Crystal; Space group; System; Functional; Result; lab value
orthorhombic potassium niobate; -; +2.25% shear strain between [100] and [010]; PBE0; theoretical minimum direct energy gap 4.956 eV; -
LiPtGa2; Fm-3m; -; PBE; average volume per atom 14.8 Å3/atom; volume 13.87 Å³/atom (diffraction)
alpha-beryllium oxide; -; +1% biaxial strain in the (0001) plane, other dimensions held; GW (G0W0 from PBEsol); theoretical minimum direct energy gap 10.10 eV; unstrained BeO (wurtzite, P63mc): band gap 10.6 eV
WS3; Pm-3m; -; PET-MAD-S 1.6 (machine-learned potential); K_0 120 GPa; -
WO3 (tungsten trioxide); P-421m; -; PBE; "a-axis lattice constant 7.653 Å; c-axis length 3.920 Å; density ρ 6.707 g cm⁻³"; WO3 (P21/c): density 7.16 g/cm³ (crystalline, approximate)
Ru3CoAl6; P3m1; -; SevenNet-l3i5 (machine-learned potential); elastic stiffness constant C44 44.51 GPa; -
La5YO9; Cm; -; PBEsol; theoretical minimum direct energy gap 3.888 eV; -
HfSn3S8; -; 2D slab, -1% biaxial strain in its plane; MACE-MPA-0+D3(BJ) (machine-learned potential); "strain energy E_s 2.585 meV per atom; average in-plane stress σ_2D (+ tensile, − compressive) -1.081 N/m"; -